First-principles data

Task: estimate the PBEsol result for LaYAl2O6 (R32).
Answer: energy of formation -3.4 eV/atom

Q: What does PBEsol give for Mg2GeZnO4 (P4mm)?
A: The energy of formation is -1.9 eV/atom.

Task: estimate the PET-OMat-S (machine-learned potential) result for a 2D sheet of Re3Se5S.
Answer: energy of formation -0.2 eV/atom

Q: What does PBEsol give for SrMgHfPbO6 (Pmm2)?
A: The energy of formation is -2.4 eV/atom.

Task: estimate the r2SCAN result for B3Al2P3As2 (Imm2).
Answer: energy of formation -0.2 eV/atom

Q: What does PET-MAD-S 1.6 (machine-learned potential) give for GaAlAs2 (F-43m)?
A: The energy of formation is -0.5 eV/atom.

Q: What does PBE give for HfNbO4 (Pc)?
A: The energy of formation is -3.0 eV/atom.

Q: What does SevenNet-l3i5 (machine-learned potential) give for AuPtCd2Pb2 (F222)?
A: The energy of formation is -0.2 eV/atom.

Task: estimate the r2SCAN+D3(BJ) result for CuSnO2 (P4mm).
Answer: energy of formation -0.9 eV/atom

Task: estimate the PBEsol result for Sn3SiO8 (P2/m).
Answer: energy of formation -1.9 eV/atom

Task: estimate the SCAN result for Sc7GaN8 (P2/m) (remark: doubtful: it includes the strain energy of another functional's geometry).
Answer: energy of formation -1.9 eV/atom

Q: What does PBEsol give for TaCrN2 (P3m1)?
A: The energy of formation is -0.7 eV/atom.

Task: estimate the PET-MAD-S 1.6 (machine-learned potential) result for Li4NaF5 (R-3m).
Answer: energy of formation -3.1 eV/atom

Q: What does LDA give for YHg (R-3m)?
A: The energy of formation is -0.5 eV/atom.

As measured, HfSiO4 (I41/amd) has a formation enthalpy of -2050 kJ/mol (powder, 298 K, drop solution calorimetry).
Q: What does PBEsol give for hafnium orthosilicate (Imm2)?
A: The energy of formation is -3.0 eV/atom.

Q: What does PBE give for Hf2S3Te (P3m1) (remark: doubtful: it includes the strain energy of another functional's geometry)?
A: The energy of formation is -1.2 eV/atom.

Task: estimate the PBEsol result for Al4PAsSb2 (Cm).
Answer: energy of formation -0.3 eV/atom

Q: What does r2SCAN give for B2NP (R3m)?
A: The energy of formation is -0.3 eV/atom.

Q: What does PBEsol give for Na3Li2Cl5 (C2/m) (remark: doubtful: it includes the strain energy of another functional's geometry)?
A: The energy of formation is -1.8 eV/atom.

Task: estimate the PBE result for GaSc2AlN4 (P2/m).
Answer: energy of formation -1.2 eV/atom

Q: What does PBEsol give for TaNb3Si2C6 (P3m1) (remark: doubtful: it includes the strain energy of another functional's geometry)?
A: The energy of formation is 0.1 eV/atom.

Task: estimate the r2SCAN result for Mg2ZrTiS6 (R3) (remark: doubtful: it includes the strain energy of another functional's geometry).
Answer: energy of formation -1.6 eV/atom

Task: estimate the PET-OMat-S (machine-learned potential) result for HgPbBi2 (P4/mmm).
Answer: energy of formation 0.1 eV/atom

Q: What does SCAN give for WMoSSe3 (P3m1) (remark: doubtful: it includes the strain energy of another functional's geometry)?
A: The energy of formation is -0.7 eV/atom.

Q: What does PBEsol give for HfTi2VSe8 (Pmmm) (remark: doubtful: it includes the strain energy of another functional's geometry)?
A: The energy of formation is -0.9 eV/atom.

Q: What does PBEsol give for Ba2BiNbO6 (P4/mmm)?
A: The energy of formation is -2.4 eV/atom.

Task: estimate the WC result for ZrNbO4 (Pmc2_1) (remark: doubtful: it includes the strain energy of another functional's geometry).
Answer: energy of formation -3.1 eV/atom

Task: estimate the PBE result for Ni2GeSi (P4/mmm).
Answer: energy of formation -0.2 eV/atom

Task: estimate the MACE-MPA-0 (machine-learned potential) result for AgInOS (R3m).
Answer: energy of formation -0.6 eV/atom

Task: estimate the LDA result for W2IrCo5 (Amm2) (remark: doubtful).
Answer: energy of formation -0.2 eV/atom

Task: estimate the rev-vdW-DF2 result for CdSnO2 (P4mm).
Answer: energy of formation -1.1 eV/atom

Q: What does rSCAN give for VNiAu (Imm2) (remark: doubtful: it includes the strain energy of another functional's geometry)?
A: The energy of formation is -0.1 eV/atom.